trigonal CdZn5O6 (No. 156) / PBE+D3(BJ) / calculated largest spacing between adjacent energy levels near the Fermi level 0.212 eV / calculated energy of the lowest unoccupied state relative to the highest occupied state 0.212 eV
rhombohedral MgZnSi2O6 (No. 146), Ga substituting for Si (site 2 of 2), with 25% gallium / mBJ (remark: doubtful) / calculated largest spacing between adjacent energy levels near the Fermi level 5.344 eV
antifluorite lithium selenide (No. 225), neutral Se vacancy, 48-atom supercell / HSE06+D3(BJ) / calculated largest spacing between adjacent energy levels near the Fermi level 1.883 eV / calculated energy of the lowest unoccupied state relative to the highest occupied state 1.830 eV
tetragonal PbSi4C5 (No. 82) / PBE0@PBE / calculated largest spacing between adjacent energy levels near the Fermi level 3.412 eV / calculated energy of the lowest unoccupied state relative to the highest occupied state 3.412 eV
vacancy-ordered double perovskite rubidium hexabromoplatinate, neutral Br vacancy, 36-atom supercell / PBE0 / calculated largest spacing between adjacent energy levels near the Fermi level 2.424 eV / calculated energy of the lowest unoccupied state relative to the highest occupied state 2.424 eV / total spin magnetic moment of the cell 1 μB / largest on-site spin moment 0.494 μB
monoclinic selenium monosulfide (No. 3) / HSE06@PBE (remark: doubtful) / calculated largest spacing between adjacent energy levels near the Fermi level 1.666 eV / calculated energy of the lowest unoccupied state relative to the highest occupied state 1.666 eV
monoclinic lithium manganese(III) oxide (No. 13), neutral Li self-interstitial, 32-atom supercell / HSE / calculated largest spacing between adjacent energy levels near the Fermi level 2.179 eV / calculated energy of the lowest unoccupied state relative to the highest occupied state 0.000 eV / largest on-site spin moment 4.151 μB
CdI2-type magnesium bromide (No. 164), Te substituting for Br, -0.5% (0001) epitaxial strain, dopant fraction 1/18 / HSE / calculated largest spacing between adjacent energy levels near the Fermi level 3.705 eV / calculated energy of the lowest unoccupied state relative to the highest occupied state 0.000 eV / total spin magnetic moment of the cell 1 μB / largest on-site spin moment 0.444 μB [lab value: undoped MgBr2 (P-3m1): band gap = 8.2 eV]
CuAu-type In0.5Ga0.5P / HSE06@PBE / calculated largest spacing between adjacent energy levels near the Fermi level 1.463 eV / calculated energy of the lowest unoccupied state relative to the highest occupied state 1.463 eV [lab value: In0.5Ga0.5P (alloy): band gap = 1.99 eV (13 K, direct)]
Ge3N4 (P31c), neutral N vacancy (site 2 of 4), 28-atom cell / HSE / calculated largest spacing between adjacent energy levels near the Fermi level 2.191 eV / calculated energy of the lowest unoccupied state relative to the highest occupied state 0.000 eV
trigonal ordered Mg0.5Zn0.5O (No. 156) / GLLB-SC / calculated largest spacing between adjacent energy levels near the Fermi level 3.668 eV / calculated energy of the lowest unoccupied state relative to the highest occupied state 3.668 eV [lab value: Mg0.5Zn0.5O (alloy, P63mc): band gap = 4.5 eV (film)]
AgCuPO4 (P21/c), neutral Ag vacancy, 28-atom cell / GGA-PBEsol / calculated largest spacing between adjacent energy levels near the Fermi level 1.989 eV / calculated energy of the lowest unoccupied state relative to the highest occupied state 0.000 eV
monoclinic ordered Ge0.375Si0.625 (No. 6) / revPBE / calculated largest spacing between adjacent energy levels near the Fermi level 0.455 eV / calculated energy of the lowest unoccupied state relative to the highest occupied state 0.455 eV
orthorhombic trilithium arsenate (No. 31), N substituting for O (site 3 of 3), 1 of 16 replaced / r2SCAN+rVV10 / calculated largest spacing between adjacent energy levels near the Fermi level 2.563 eV / calculated energy of the lowest unoccupied state relative to the highest occupied state 1.504 eV
rhombohedral Mg4MnO5 (No. 166), neutral Mg vacancy (site 1 of 2), 40-atom supercell / DFT-LDA (remark: doubtful: the moment doesn't fit the electron count, so bands are partly filled on this k-mesh) / calculated largest spacing between adjacent energy levels near the Fermi level 0.692 eV / calculated energy of the lowest unoccupied state relative to the highest occupied state 0.000 eV
ScInAl2N4 (P2/m), neutral Al-on-In antisite, 32-atom cell / PBE0 / calculated largest spacing between adjacent energy levels near the Fermi level 3.917 eV / calculated energy of the lowest unoccupied state relative to the highest occupied state 3.917 eV
cubic ordered Ga0.25Al0.75N (No. 215), Zn substituting for Al, 1 of 12 replaced / GGA-PBEsol / calculated largest spacing between adjacent energy levels near the Fermi level 3.050 eV / calculated energy of the lowest unoccupied state relative to the highest occupied state 0.000 eV [lab value: Ga0.25Al0.75N (alloy, wurtzite, P63mc): band gap = 5.25 eV (film, 300 K, deep-UV photoluminescence)]
greenockite (cadmium sulphide), Br substituting for S, 1 of 24 replaced / DFT-LDA / calculated largest spacing between adjacent energy levels near the Fermi level 0.872 eV / calculated energy of the lowest unoccupied state relative to the highest occupied state 0.000 eV [lab value: undoped CdS (P63mc): band gap = 2.5 eV]
orthorhombic ordered Zr0.75Hf0.25O2 (No. 25) / mBJ / calculated largest spacing between adjacent energy levels near the Fermi level 5.174 eV / calculated energy of the lowest unoccupied state relative to the highest occupied state 5.174 eV
tetragonal silicon carbide (No. 119), neutral C vacancy, (001)-oriented, in-plane biaxial strain of +1%, supercell size 32 atoms / HSE06+D3(BJ) / calculated largest spacing between adjacent energy levels near the Fermi level 1.521 eV / calculated energy of the lowest unoccupied state relative to the highest occupied state 0.000 eV / total spin magnetic moment of the cell 1.992 μB / largest on-site spin moment 0.115 μB [lab value: undoped SiC (hexagonal, P63mc): band gap = 3.26 eV]
SrMg2Bi2 (P-3m1) / GGA-PBEsol / calculated largest spacing between adjacent energy levels near the Fermi level 0.506 eV / calculated energy of the lowest unoccupied state relative to the highest occupied state 0.506 eV
alpha-quartz germania, Ga substituting for Ge, with 16.7% gallium / r2SCAN+D3(BJ) / calculated largest spacing between adjacent energy levels near the Fermi level 3.121 eV / calculated energy of the lowest unoccupied state relative to the highest occupied state 0.663 eV [lab value: undoped GeO2 (hexagonal, quartz type, P3121): band gap = 6.6 eV]
TiGeN2O (Cm) / LDA+U / calculated largest spacing between adjacent energy levels near the Fermi level 2.388 eV / calculated energy of the lowest unoccupied state relative to the highest occupied state 2.388 eV
trigonal HfSn2S5Se (No. 156) / HSE06@PBE / calculated largest spacing between adjacent energy levels near the Fermi level 1.505 eV / calculated energy of the lowest unoccupied state relative to the highest occupied state 1.505 eV
rhombohedral GeSb2Se2Te2 (No. 160), neutral Ge vacancy, 28-atom supercell / DFT-LDA / calculated largest spacing between adjacent energy levels near the Fermi level 0.203 eV / calculated energy of the lowest unoccupied state relative to the highest occupied state 0.000 eV
tetragonal Mg2CdZnO4 (No. 99), neutral Zn vacancy, 32-atom supercell / PBEsol+D3(BJ) (remark: doubtful: the moment doesn't fit the electron count, so bands are partly filled on this k-mesh) / calculated largest spacing between adjacent energy levels near the Fermi level 1.260 eV / calculated energy of the lowest unoccupied state relative to the highest occupied state 0.000 eV
monoclinic YSc2N3 (No. 12) / HSE / calculated largest spacing between adjacent energy levels near the Fermi level 1.010 eV / calculated energy of the lowest unoccupied state relative to the highest occupied state 1.010 eV
trigonal ordered Sn0.25Si0.75C (No. 156), neutral Sn vacancy, 32-atom supercell / PBE+D3(BJ) (remark: doubtful: the moment doesn't fit the electron count, so bands are partly filled on this k-mesh) / calculated largest spacing between adjacent energy levels near the Fermi level 0.643 eV / calculated energy of the lowest unoccupied state relative to the highest occupied state 0.000 eV
BiNbO4 (P2/c) / HSE06@PBE / calculated largest spacing between adjacent energy levels near the Fermi level 3.724 eV / calculated energy of the lowest unoccupied state relative to the highest occupied state 3.724 eV [lab value: BiNbO4 (phase not stated): band gap = 3.5 eV]
orthorhombic cadmium selenide (No. 36), -0.8% biaxial strain in the (11-20) plane / r2SCAN+rVV10 / calculated largest spacing between adjacent energy levels near the Fermi level 1.089 eV / calculated energy of the lowest unoccupied state relative to the highest occupied state 1.089 eV [lab value: unstrained CdSe (P63mc): band gap = 1.75 eV (298 K)]
monoclinic ordered In0.5Al0.5Sb (No. 8) / HSE / calculated largest spacing between adjacent energy levels near the Fermi level 1.289 eV / calculated energy of the lowest unoccupied state relative to the highest occupied state 1.289 eV
rhombohedral In2Ga2P3As (No. 160), neutral In antisite on the Ga site (next to 1 As and 3 P), 32-atom supercell / PBE0 / calculated largest spacing between adjacent energy levels near the Fermi level 1.733 eV / calculated energy of the lowest unoccupied state relative to the highest occupied state 1.733 eV